Simulation summary

La₂MnSn₄ (Cmmm)
functional: DFT-PBE
volume: 27 Å^3/atom

GaAl₄BN₆ (P3m1)
functional: PET-OMat-S (machine-learned potential)
minimum optical phonon frequency ω_min at the Γ point (imaginary modes negative): 100.6 1/cm

LiCaAgAl (F-43m), at 10 GPa
functional: DFT-PBE
volume: 17 Å^3/atom

Co2Ni2Cu4Al7 (P3m1)
functional: DFT-PBE
volume: 14 Å^3/atom

SiO₂ (Pna2₁), +3% biaxial strain in the (001) plane
functional: Vashishta (force field)
total energy per atom referenced to zero strain: 4.215 meV/atom
average in-plane stress (tensile positive): 1.475 GPa

HfZrNi₂Al₂ (Amm2)
functional: PET-OMat-S (machine-learned potential)
minimum optical phonon frequency ω_min at the Γ point (imaginary modes negative): -40.28 1/cm

TiSnS4, sheet
functional: HSEsol
E_vac − E_CBM: 6.3 eV

wurtzite GaN, +1% uniaxial strain along [11-20]
functional: PW91
me*: 0.15 m0
experiment: unstrained GaN (wurtzite, P63mc): electron mass 0.2 m_e